Computed values

Within DFT (PBEsol), La16Ti15ReGe16 (space group I-42m) is found to have a formation energy of -0.64 eV atom⁻¹.
Within LAK, Sr21Zn41Si3P40 (space group P1) is found to have a formation energy of -0.81 eV atom⁻¹.
Within DFT (r2SCAN), nickel diphosphide (space group C2/c) is found to have a formation energy of -0.39 eV atom⁻¹.
InAl2As3 (space group Cc) was studied in r2SCAN+rVV10, where its formation energy equals -0.52 eV atom⁻¹.
BaTeS<sub>3</sub> (space group Pnma) was studied in DFT (r2SCAN), where its formation energy equals -1.07 eV atom⁻¹.
Ti<sub>3</sub>ReO (titanium rhenium oxide) (space group Cmcm) was studied in DFT (r2SCAN), where its formation energy equals -1.27 eV atom⁻¹.
Within DFT (r2SCAN), Co<sub>3</sub>ZrMgCaNaSi<sub>3</sub> (space group P4/nmm) is found to have a formation energy of -0.50 eV atom⁻¹.
the Ba-Ag compound BaAg (space group Cmcm) was studied in DFT (PBEsol), where its formation energy equals -0.24 eV atom⁻¹.
Within DFT (r2SCAN), ThZn<sub>4</sub>Y<sub>2</sub>O<sub>4</sub>S<sub>5</sub> (space group P-4m2) is found to have a formation energy of -2.32 eV atom⁻¹.
Within r2SCAN+U, Sr<sub>5</sub>Ti<sub>4</sub>O<sub>15</sub> (space group C2/m) is found to have a formation energy of -3.12 eV atom⁻¹.
Within HSE06+D3, RuPtP<sub>8</sub>F<sub>24</sub> (space group Amm2) is found to have a formation energy of -2.37 eV atom⁻¹.
Pb<sub>3</sub>Bi<sub>4</sub>Te<sub>6</sub> (lead bismuth telluride) (space group R-3m) was studied in r2SCAN+rVV10, where its formation energy equals -0.33 eV atom⁻¹.
Within DFT (r2SCAN), W2Ir (space group P42/mnm) is found to have a formation energy of -0.08 eV atom⁻¹.
Within r2SCAN+rVV10, Ag<sub>2</sub>InAlTe<sub>4</sub> (silver indium aluminum telluride) (space group I-4) is found to have a formation energy of -0.36 eV atom⁻¹.
Be5O4Te (space group C2221) was studied in DFT (r2SCAN), where its formation energy equals -2.23 eV atom⁻¹.
Within r2SCAN+U, FeMo2O4 (space group I41/amd) is found to have a formation energy of -1.80 eV atom⁻¹.
RuIr3Ga4 (space group Im-3m) was studied in DFT (r2SCAN), where its formation energy equals -0.47 eV atom⁻¹.
Within DFT (r2SCAN), LiZr3Pt2N (space group Fd-3m) is found to have a formation energy of -1.21 eV atom⁻¹.
ScTi<sub>4</sub>N<sub>4</sub> (scandium titanium nitride) (space group I4/m) was studied in DFT (r2SCAN), where its formation energy equals -1.83 eV atom⁻¹.
Co2TiSi (space group Fm-3m) was studied in DFT (r2SCAN), where its formation energy equals -0.69 eV atom⁻¹. As measured, Co2TiSi (Fm-3m) has a formation enthalpy of -245 kJ/mol (give or take 0.018, at 298 K, by direct synthesis calorimetry).
Ge<sub>3</sub>SeS<sub>2</sub> (space group C2/m) was studied in r2SCAN+rVV10, where its formation energy equals -0.26 eV atom⁻¹.
the Mn-Ru-Sn compound Mn<sub>2</sub>RuSn (space group I-4m2) was studied in DFT (r2SCAN), where its formation energy equals -0.20 eV atom⁻¹.
Within r2SCAN+rVV10, In<sub>4</sub>CdP<sub>4</sub>S (space group R3m) is found to have a formation energy of -0.43 eV atom⁻¹.
Sc<sub>12</sub>Bi<sub>11</sub>SbO<sub>36</sub> (space group P1) was studied in DFT (r2SCAN), where its formation energy equals -2.55 eV atom⁻¹.